[PET-OMAD-S (machine-learned potential)] Sc3CPb (space group No. 221): bulk modulus B0 = 97 GPa
[DFT-PBEsol] vacancy-ordered double perovskite Cs2TeBr6 (space group Fm-3m): bulk modulus B0 = 12 GPa [experiment: bulk modulus = 14 GPa (powder, synchrotron X-ray diffraction to 10.3 GPa in neon)]
[HSEsol] Sc6YBiO12 (space group R-3): bulk modulus B0 = 168 GPa
[MACE-MPA-0 (machine-learned potential)] Sr3PtO4 (space group I4/mmm): bulk modulus B0 = 91 GPa
[SevenNet-l3i5 (machine-learned potential)] Hf2GeN (space group No. 194): bulk modulus B0 = 179 GPa
[DFT-r2SCAN] Pt3Pd3Ag3InGa2 (space group No. 35): bulk modulus B0 = 154 GPa
[DFT-PBEsol] AgAlTe2 (space group P-4m2): bulk modulus B0 = 50 GPa
[DFT-PBEsol] AgGaSe2 (space group P-4m2): bulk modulus B0 = 60 GPa [experiment: AgGaSe2 (chalcopyrite, I-42d): bulk modulus = 54.8 GPa]
[PET-OMAD-S (machine-learned potential)] Cs2KIrBr6 (space group No. 225): bulk modulus B0 = 18 GPa
[DFT-PBEsol] Ti2Pb (space group No. 194): bulk modulus B0 = 116 GPa
[HSEsol] SrMgAu2Si2 (space group No. 164): bulk modulus B0 = 84 GPa
[PET-OMat-S (machine-learned potential)] La2Cu2GeSn (space group No. 187): bulk modulus B0 = 70 GPa